[MACE-MPA-0 (machine-learned potential)] tetragonal Mn8B3C (P422): bulk modulus = 233 GPa
[PBEsol] tetragonal calcium metatantalate (P4/mmm): volume = 13 Å³ per atom [experimental value: CaTa2O6 (Pnma): volume = 12.41 Å³/atom (diffraction)]
[optPBE-vdW] monoclinic MgHf2In3 (P2/m): density of states within about 0.4 eV of the Fermi level = 0.419 states/eV per atom
[PBEsol] orthorhombic Rh3Pd3Zn3In2Ga (Cmm2) (remark: doubtful: the cell and its end members may not have kept one structure): energy of mixing from RhPdZnGa and RhPdZnIn in the P4mm structure = 18.25 meV/atom
[HSE06] Sc3ZnN (Pm-3m): volume = 17 Å³ per atom
[r2SCAN] tetragonal RuRhGa2 (P4/mmm): density = 10.60 g/cm³, mean distance to the nearest neighbour = 2.595 Å, lattice constant a = 4.226 Å, lattice constant c = 3.013 Å, mean distance from the Rh site to its 14 nearest neighbours = 2.767 Å
[PBEsol] cubic ordered Na1.75Li0.25O (P-43m): formation energy = -1.3 eV per atom
[r2SCAN] B2 ruthenium aluminide, (110) biaxial strain, ε = -1%: resistivity at 300 K = 7 μΩ cm [experimental value: unstrained RuAl (Pm-3m): resistivity = 14.3 μΩ cm (polycrystal, 300 K, van der Pauw)]
[r2SCAN] Cu2CoSiSe2Te2 (C2) (remark: not the ground state): volume = 23 Å³ per atom
[LDA] SbB3P2As2 (P3m1): density of states within about 0.2 eV of the Fermi level = 0.119 states/eV per atom
[r2SCAN] Ge2SnTe2S2 (Cm): transverse speed of sound in a polycrystal = 1.413 km/s, elastic Debye temperature = 158.3 K
[HSE06+D3(BJ)] monoclinic PtNiS4 (P2/m): density of states within about 0.2 eV of the Fermi level = 0.176 states/eV per atom
[HSE06] monoclinic ordered Cd0.25Hg0.5Zn0.25Te0.75S0.25 (Cm): formation energy = -0.4 eV per atom
[r2SCAN] monoclinic ordered Ga2Te2.5Se0.5 (Cm) (remark: doubtful: it includes the strain energy of another functional's geometry): formation energy = -0.4 eV per atom
[r2SCAN] orthorhombic InBPSb (Pmm2): formation energy = 0.0 eV per atom
[LDA] trigonal CaAl2C2 (P-3m1): hole mass (harmonic mean over directions) = 0.486 m_e, shear modulus (Hill average) = 118.5 GPa, Young's modulus (Hill average) = 276.9 GPa, elastic constant C11 = 322.7 GPa, elastic constant C12 = 70.04 GPa
[WC] cubic NiAl2 (Fm-3m): density of states within about 0.2 eV of the Fermi level = 0.432 states/eV per atom, mean Fermi velocity = 8.926 10⁵ m/s
[r2SCAN] orthorhombic TaNb5As2P4 (Imm2): lattice constant a = 3.373 Å, lattice constant b = 3.376 Å, lattice constant c = 34.71 Å, density = 7.724 g/cm³, mean distance to the nearest neighbour = 2.551 Å, shortest distance from Nb to its first shell of neighbours = 2.532 Å
[MACE-MPA-0 (machine-learned potential)] trigonal Ba3Cu2Cd2As4 (P-3m1) (remark: without LO-TO splitting): highest zone-center phonon frequency = 161 cm⁻¹
[PBEsol] tetragonal PdAuIn4 (P4/mmm): volume = 22 Å³ per atom
[LDA] Ca2TeO (P4/mmm): volume = 23 Å³ per atom
[PET-OMAD-S+D3(BJ) (machine-learned potential)] tetragonal Na2BaSiTe4 (I-42m): volume = 32 Å³ per atom
[AM05] rhombohedral BaPdCuGa (R3m), (0001) biaxial strain, ε = -3% (remark: doubtful): energy relative to the unstrained cell = 20.40 meV/atom
[SevenNet-l3i5 (machine-learned potential)] cubic MgScCu2 (Fm-3m), (111) biaxial strain, ε = -1%: volume = 16 Å³ per atom
[PBEsol] In2Te5 (I4/m) (remark: without LO-TO splitting): highest zone-center phonon frequency = 187 cm⁻¹
[rVV10] Hg3As2Cl2 (P-1): bulk modulus = 23 GPa
[vdW-DF-C09] monoclinic HfSe2Br2 (C2/m): formation energy = -1.4 eV per atom
[SevenNet-0 (machine-learned potential)] tetragonal Nb4CuGa (I422): volume = 17 Å³ per atom
[r2SCAN] monoclinic SrLaAgS3 (C2/m): density = 4.734 g/cm³, mean distance to the nearest neighbour = 2.785 Å, lattice constant a = 18.03 Å, lattice constant b = 4.103 Å, lattice constant c = 8.433 Å, β of the conventional cell = 104.4 °
[PBE0] triclinic PbCd5Te3S3 (P1): theoretical band gap = 2.6 eV
[MACE-MPA-0 (machine-learned potential)] tetragonal Zr3CuZn2 (P4/mmm), in the unit cell of Ti3CuZn2 (remark: without LO-TO splitting): highest zone-center phonon frequency = 271 cm⁻¹
[r2SCAN] monoclinic ordered Sr2SeBr0.5Cl1.5 (Cm): volume = 32 Å³ per atom